Formula & Space group & Case & Theory & Remark & Result & experimental value \\
\hline
wurtzite AlN & P63mc & on the lattice of GaN & PBE & - & lowest Γ-point phonon frequency excluding acoustic modes (imaginary reported as negative) 233.7 1/cm; relative permittivity εr (electronic contribution, averaged over directions) 4.796; direction-averaged n(0) 2.190; optical anisotropy Δn (ne − no) 0.059 & unstrained AlN (P63mc): electronic permittivity = 4.6, refractive index = 2.11 (at 1550 nm, 300 K) \\
B1 SrSe & - & at 4 GPa & optB88-vdW & - & atomic volume 28.6 Å3/atom & SrSe (Fm-3m) at ambient pressure: volume = 30.23 Å³/atom (diffraction) \\
tetragonal InPbTe2 & P4/mmm, No. 123 & - & PBEsol & - & density ρ 7.640 g/cc; mean NN distance 3.153 Å; unit cell dimension a 4.459 Å; c-axis length 6.311 Å; mean Te-site bond distance (CN = 6) 3.154 Å & - \\
rhombohedral CdHgSTe & R3m, No. 160 & +3% biaxial strain in the (0001) plane & PBE & - & strain energy per atom 11.15 meV per atom; mean in-plane normal stress in the tension-positive convention 1.845 GPa & - \\
6H-SiC & P63mc & - & PBE & doubtful: it includes the strain energy of another functional's geometry & ΔEf -0.27 eV/atom & formation enthalpy = -0.338 eV/atom (6H, 298 K) \\
hexagonal HgBiO2 & P63/mmc, No. 194 & - & PBE+D3 & doubtful: it includes the strain energy of another functional's geometry & ΔEf -0.68 eV/atom & - \\
hexagonal Nb3Te4 & P63/m, No. 176 & - & PBE & - & unit cell dimension a 10.79 Å; c-axis length 3.636 Å; density ρ 7.147 g/cc; mean NN distance 2.802 Å; d_min(Te–first shell) 2.786 Å; longest Te–X distance (X = first-shell neighbor) 2.994 Å & a = 10.671, c = 3.647 Å (X-ray powder diffraction) \\
Ge2Si3 & Imm2 & - & r2SCAN & - & electron band mass 0.27 mₑ & - \\
rhombohedral ordered AlP0.5As0.5 & R3m, No. 160 & +3% biaxial strain in the (0001) plane, other dimensions held & PBE+D3(BJ) & - & calculated direct band gap 1.750 eV & - \\
rhombohedral GeZnTe2 & R-3m, No. 166 & - & SevenNet-0 (machine-learned potential) & without LO-TO splitting & ω_max(Γ) 141 1/cm & - \\
trigonal ZrSSe & P3m1, No. 156 & -1.2% uniaxial strain along [11-20] & optB88-vdW & - & atomic volume 24.1 Å3/atom & - \\
cubic Cs2PdF6 & Fm-3m, No. 225 & +1% uniaxial strain along [111] & r2SCAN & - & unit cell dimension a 8.996 Å; density ρ 4.436 g/cc; mean NN distance 2.205 Å; d_min(Pd–first shell) 1.925 Å; longest Pd–X distance (X = first-shell neighbor) 1.925 Å; average Poisson strain -0.302 % & unstrained Cs2PdF6 (cubic, Fm-3m): a = 9 Å (X-ray powder diffraction) \\
orthorhombic TiTaO4 & Cmmm, No. 65 & - & HSE03 & - & calculated bandgap energy 0.00 eV & - \\
willemite-II Si3N4 & I-43d, No. 220 & - & PET-OMAD-S (machine-learned potential) & - & atomic volume 9.6 Å3/atom & Si3N4 (P63/m): volume = 10.40 Å³/atom (295 K, diffraction) \\
orthorhombic AlB5N4P2 & Amm2, No. 38 & - & MACE-MPA-0+D3(BJ) (machine-learned potential) & - & atomic volume 11.4 Å3/atom & - \\
Sn3Pb4Si3 & Cm & - & MACE-MPA-0 (machine-learned potential) & - & K0 40 GPa & - \\
trigonal ordered In0.5Ga0.5N & P3m1, No. 156 & on the lattice of InScN2 & r2SCAN & - & hole effective mass mh* harmonically averaged over directions 0.132 mₑ & - \\
Pb4S2SeTe & P2/m & -0.5% biaxial strain in the (001) plane & PBE & - & atomic volume 29.7 Å3/atom & - \\
trigonal Bi6TeSe5 & P3m1, No. 156 & - & PET-OMat-S+D3(BJ) (machine-learned potential) & without LO-TO splitting & ω_max(Γ) 166 1/cm & - \\
β-Y2Si2O7 & C2/m & - & PBE & - & electron band mass 0.53 mₑ & - \\
trigonal AgGaO2 & P3m1, No. 156 & - & PBEsol & - & mean carrier speed at the Fermi energy 1.320 10⁵ m/s & - \\
tetragonal Ca2AlTaO6 & I4/m, No. 87 & -2% uniaxial strain along [100] & LDA & - & calculated bandgap energy 3.97 eV & - \\
tetragonal Ti2CoCu & P4/mmm, No. 123 & - & PET-OMat-S (machine-learned potential) & - & C44 38.02 GPa; Hill-averaged Poisson ratio 0.409; polycrystalline P-wave velocity 5.212 km s⁻¹; S-wave velocity of the polycrystalline material 2.048 km s⁻¹; Debye temperature from elastic wave velocities 288.0 K & - \\
MnFe3 & Pmm2 & +1.6% biaxial strain in the (010) plane & PBE & - & atomic volume 10.7 Å3/atom & - \\
trigonal Ba3Si6N2O12 & P-3, No. 147 & - & HSE06@PBE & - & calculated direct band gap 6.582 eV & - \\
rhombohedral Al2SbBi & R3m, No. 160 & - & PBEsol & without LO-TO splitting & ω_max(Γ) 312 1/cm & - \\
tetragonal LaSc2S4Br & P4/mmm, No. 123 & +1.5% shear strain between [001] and [100] & MACE-MPA-0 (machine-learned potential) & - & strain energy per atom 0.154 meV per atom; shear stress 0.110 GPa & - \\
monoclinic PdNi7Ge4Si4 & Pm, No. 6 & +0.75% biaxial strain in the (001) plane & r2SCAN & - & electronic density of states near the Fermi level (within about 0.4 eV) 0.298 states/eV per atom; strain energy per atom 0.935 meV per atom; mean in-plane normal stress in the tension-positive convention 1.562 GPa & - \\
monoclinic ScTaO4 & P21/c, No. 14 & -3.6% biaxial strain in the (001) plane, other dimensions held & PBE & - & mean NN distance 1.934 Å; d_min(Sc–first shell) 1.993 Å; longest Sc–X distance (X = first-shell neighbor) 2.194 Å & - \\
monoclinic ordered MoS1.75Se0.25 & Pm, No. 6 & - & PBE+D3(BJ) & - & ΔEf -0.96 eV/atom & - \\
trigonal Cd2Zn2S3Se & P3m1, No. 156 & +3% biaxial strain in the (0001) plane & WC & - & calculated bandgap energy 1.08 eV & - \\
TiCo6Ge6 & P6/mmm & - & SevenNet-l3i5 (machine-learned potential) & - & atomic volume 13.0 Å3/atom & - \\